compound & space group & case & method & remark & result & experiment \\
\hline
CsCl-type AgLi & - & - & PBE & - & average volume per atom 16.0 Å³ per atom & volume 15.90 Å³/atom (diffraction) \\
ordered SnS$_{1.25}$Se$_{0.75}$ & - & freestanding sheet, +2.4% biaxial strain in its plane & PBEsol & - & average distance from each atom to its closest neighbor 2.623 angstrom; z$_{max}$ − z$_{min}$ of the atomic positions 3.298 angstrom; shortest Sn–neighbor distance in the first coordination shell 2.584 angstrom; maximum first-shell bond length around tin 2.725 angstrom & - \\
ordered Hf$_{0.25}$Zr$_{0.75}$C & Pm$\bar{3}$m, cubic & - & RPBE & - & mean density of states in a window of roughly ±0.2 eV centred on E$_{F}$ 0.141 states/eV per atom & - \\
silver aluminum oxide AgAlO$_{2}$ & P4/mmm, tetragonal & on the lattice of AgGaO2 & PBE+D3(BJ) & doubtful & mean density of states in a window of roughly ±0.2 eV centred on E$_{F}$ 0.181 states/eV per atom & - \\
Na$_{3}$PSe$_{3}$ & P2$_{1}$3, cubic & - & PBE & doubtful & harmonic average of the effective mass of holes over crystal directions 5.820 m_e & - \\
ScNb$_{3}$Al$_{12}$ intermetallic & P4mm, tetragonal & - & MACE-MPA-0 (machine-learned potential) & - & C$_{44}$ 82.15 GPa & - \\
β-AlCo & - & - & PBE & - & average volume per atom 11.6 Å³ per atom & - \\
PtCuAl intermetallic & F$\bar{4}$3m, cubic & - & PET-OMat-S (machine-learned potential) & - & C$_{11}$ 128.1 GPa; C$_{12}$ 138.2 GPa; C$_{44}$ -17.03 GPa & - \\
WMoO6 & - & sheet & LAK & - & computed E$_{g}$ 0.34 eV & - \\
zinc-blende InP & F-43m & +2.4% shear strain between [110] and [001] & PBE+D3(BJ) & without LO-TO splitting & top zone-centre optical mode 301 cm-1 & unstrained InP (zinc blende (B3), F-43m): highest zone-centre phonon 306.9 cm⁻¹ (confocal micro-Raman) \\
tungsten hafnium silicide W$_{3}$Hf$_{2}$Si$_{10}$ & C2/m, monoclinic & on the lattice of W3Mo2Si10 & PBE & - & mean density of states in a window of roughly ±0.4 eV centred on E$_{F}$ 0.258 states/eV per atom & - \\
ReSSe & P$\bar{3}$m1, trigonal & -1% biaxial strain in the (0001) plane & PBE+D3(BJ) & doubtful & strain energy 1.878 meV/atom & - \\
TaWS2Se2 & - & sheet & WC & - & mean density of states in a window of roughly ±0.2 eV centred on E$_{F}$ 0.398 states/eV per atom & - \\
ordered Ge$_{1.5}$Si$_{1.5}$N$_{4}$ & Pm, monoclinic & -3% biaxial strain in the (001) plane & PBE & - & lattice constant a 7.668 angstrom; b 2.935 angstrom; lattice parameter c 7.986 angstrom; calculated density 4.342 g/cm3; average distance from each atom to its closest neighbor 1.760 angstrom; shortest Si–neighbor distance in the first coordination shell 1.730 angstrom & - \\
scandium indium aluminum nitride ScInAl$_{2}$N$_{4}$ & I$\bar{4}$, tetragonal & -1.2% uniaxial strain along [001] & r2SCAN & - & strain energy 0.543 meV/atom; σ (uniaxial, tension positive) -1.128 GPa & - \\
ruthenium nickel silicide RuNiSi$_{4}$ & P4/mmm, tetragonal & -1.5% biaxial strain in the (110) plane & SevenNet-l3i5 (machine-learned potential) & doubtful: it relaxed to a cell whose proportions differ from the given one's by over 8% & strain energy 1.794 meV/atom; average in-plane stress (tensile positive) -1.213 GPa & - \\
Hf2Zr3N5 & I4/mmm & - & PBEsol & - & ΔE$_{f}$ -1.97 eV per atom & - \\
FeLiO$_{4}$P & Pnma, orthorhombic & +0.5% uniaxial strain along [100] & PBEsol & not the ground state & net magnetic moment μ 0.57 Bohr magnetons per atom & unstrained FeLiO4P (orthorhombic olivine, Pnma): saturation moment per atom 0.6286 μB (single crystal, in a saturating field, 5 K, pulsed-field magnetization) \\
ReTe2 & R3m & - & rev-vdW-DF2 & - & lattice constant a 3.699 angstrom; lattice parameter c 19.75 angstrom; calculated density 9.399 g/cm3; average distance from each atom to its closest neighbor 2.702 angstrom; smallest separation between any rhenium atom and another atom 2.702 angstrom & ReTe2 (orthorhombic, Pbca): density 9.712 g/cm³ (X-ray density) \\
ordered In$_{0.5}$Al$_{0.5}$Sb & P3m1, trigonal & - & PBEsol & without LO-TO splitting & top zone-centre optical mode 304 cm-1 & - \\
indium gallium nitride InGa$_{2}$N$_{3}$ & P3m1, trigonal & +2% biaxial strain in the (0001) plane & GLLB-SC & - & m$_{e}$* 0.12 m_e & - \\
niobium tungsten sulfide NbWS$_{4}$ & P$\bar{6}$m2, hexagonal & +1.6% biaxial strain in the (0001) plane & vdW-DF-C09 & - & mean density of states in a window of roughly ±0.2 eV centred on E$_{F}$ 0.450 states/eV per atom; strain energy 8.140 meV/atom; average in-plane stress (tensile positive) 4.241 GPa & - \\
HfO$_{6}$PbSnZr & F$\bar{4}$3m, cubic & - & PBEsol & - & average volume per atom 14.0 Å³ per atom & - \\
magnesium cadmium zinc oxide Mg$_{6}$CdZnO$_{8}$ & P4/mmm, tetragonal & - & PBE & - & m$_{e}$* 0.27 m_e & - \\